{"formula": "CsCl-type TlF", "xc": "DFT (PBE)", "computed minimum vertical gap between the valence and conduction bands [eV]": 1.88}
{"formula": "Tb3ScS6", "sg": "C2", "xc": "hybrid DFT (HSE06)", "remark": "4f levels left out", "computed minimum vertical gap between the valence and conduction bands [eV]": 2.58}
{"formula": "Ac1 K1 S4 Si1", "sg": "#11", "xc": "HSEsol", "computed minimum vertical gap between the valence and conduction bands [eV]": 3.72, "theoretical density [g/cm^3]": 3.79, "E_compound − E_competing phases [meV per atom]": -39}
{"formula": "Ge1 I1 O6 Rb1", "sg": "#149", "xc": "hybrid DFT (HSE06)", "computed minimum vertical gap between the valence and conduction bands [eV]": 4.78}
{"formula": "α-MnTe", "sg": "P63/mmc", "xc": "hybrid DFT (HSE06)", "computed minimum vertical gap between the valence and conduction bands [eV]": 2.17, "experiment": "smallest direct gap = 1.3 eV (NiAs type, approximate)"}
{"formula": "SiNBr", "sg": "Iba2", "xc": "hybrid DFT (HSE06)", "computed minimum vertical gap between the valence and conduction bands [eV]": 5.63}
{"formula": "Ba3 I2 Se4", "sg": "#15", "xc": "hybrid DFT (HSE06)", "computed minimum vertical gap between the valence and conduction bands [eV]": 2.71}
{"formula": "ordered ZrI0.5Br1.5", "sg": "#6", "xc": "hybrid DFT (HSE06)", "computed minimum vertical gap between the valence and conduction bands [eV]": 0.99}
{"formula": "Li5Cr3O8", "sg": "P43212", "xc": "r²SCAN+U", "computed minimum vertical gap between the valence and conduction bands [eV]": 0.28}
{"formula": "Bi1 Br3 O3 Sr3", "sg": "#157", "xc": "HSEsol", "computed minimum vertical gap between the valence and conduction bands [eV]": 4.48, "theoretical density [g/cm^3]": 4.37}
{"formula": "RbCoCl3", "sg": "Pm-3m", "xc": "hybrid DFT (HSE06)", "computed minimum vertical gap between the valence and conduction bands [eV]": 3.96, "theoretical density [g/cm^3]": 3.42}
{"formula": "Cu5ScS4", "sg": "Pm", "xc": "hybrid DFT (HSE06)", "computed minimum vertical gap between the valence and conduction bands [eV]": 1.64}
{"formula": "Cs2 Si1 Te3", "sg": "#12", "xc": "DFT (PBE)", "computed minimum vertical gap between the valence and conduction bands [eV]": 1.18}
{"formula": "Cs1 F6 Ni1 Y1", "sg": "#216", "xc": "r²SCAN+U", "computed minimum vertical gap between the valence and conduction bands [eV]": 5.50}
{"formula": "Mg3 N3 Y1", "sg": "#194", "xc": "DFT (r2SCAN)", "computed minimum vertical gap between the valence and conduction bands [eV]": 2.69}
{"formula": "Bi2 Se5 Sn2", "sg": "#164", "xc": "hybrid DFT (HSE06)", "computed minimum vertical gap between the valence and conduction bands [eV]": 0.59}
{"formula": "Mn1 O3 Rh1", "sg": "#146", "xc": "hybrid DFT (HSE06)", "computed minimum vertical gap between the valence and conduction bands [eV]": 1.78, "theoretical density [g/cm^3]": 6.65}
{"formula": "Au1 K1 O2", "sg": "#64", "xc": "r²SCANh", "computed minimum vertical gap between the valence and conduction bands [eV]": 3.07, "theoretical density [g/cm^3]": 6.81, "experiment": "Au1 K1 O2 (Pmmm): density = 7.06 g/cm³ (X-ray powder diffraction)"}
{"formula": "F1 Sb1 Te1", "sg": "#186", "xc": "hybrid DFT (HSE06)", "computed minimum vertical gap between the valence and conduction bands [eV]": 1.75}
{"formula": "Ag3Au5S4", "sg": "P-1", "xc": "hybrid DFT (HSE06)", "computed minimum vertical gap between the valence and conduction bands [eV]": 2.28}
{"formula": "Cs3Li2Cl5", "sg": "P-4m2", "xc": "r²SCAN+rVV10", "computed minimum vertical gap between the valence and conduction bands [eV]": 5.84}
{"formula": "Ba1 Te2", "sg": "#139", "xc": "DFT (PBE)", "computed minimum vertical gap between the valence and conduction bands [eV]": 0.69}
{"formula": "Cr1 F3 Fe1 O3", "sg": "#12", "xc": "DFT (PBE)", "computed minimum vertical gap between the valence and conduction bands [eV]": 1.23}
{"formula": "Cl4 Re1", "sg": "#64", "xc": "hybrid DFT (HSE06)", "computed minimum vertical gap between the valence and conduction bands [eV]": 1.81}
{"formula": "O4 Ti1 V1", "sg": "#8", "xc": "r²SCAN+rVV10", "computed minimum vertical gap between the valence and conduction bands [eV]": 0.67}
{"formula": "F5 O4 P3", "sg": "#8", "xc": "hybrid DFT (HSE06)", "computed minimum vertical gap between the valence and conduction bands [eV]": 6.98}
{"formula": "ordered TiI1.5Cl1.5", "sg": "#8", "xc": "r²SCAN+U", "computed minimum vertical gap between the valence and conduction bands [eV]": 1.62}
{"formula": "Al2 O5 Si1", "sg": "#15", "xc": "hybrid DFT (HSE06)", "computed minimum vertical gap between the valence and conduction bands [eV]": 7.93, "experiment": "Al2 O5 Si1 (Pnma): band gap = 9.1 eV (single crystal, XPS valence edge plus core-level electron energy loss onset)"}
{"formula": "Al2 Cs1 F6", "sg": "#166", "xc": "hybrid DFT (HSE06)", "computed minimum vertical gap between the valence and conduction bands [eV]": 5.10}
{"formula": "Cl2 Hg2 P1", "sg": "#12", "xc": "hybrid DFT (HSE06)", "computed minimum vertical gap between the valence and conduction bands [eV]": 3.21}
{"formula": "Ba1 Cu1 F1 S1", "sg": "#129", "xc": "r²SCANh", "computed minimum vertical gap between the valence and conduction bands [eV]": 2.60, "theoretical density [g/cm^3]": 5.51, "E_compound − E_competing phases [meV per atom]": -17, "experiment": "optical gap = 3.2 eV (at about 300 K)"}
{"formula": "Bi2TeO6", "sg": "Cmce", "xc": "hybrid DFT (HSE06)", "computed minimum vertical gap between the valence and conduction bands [eV]": 2.86}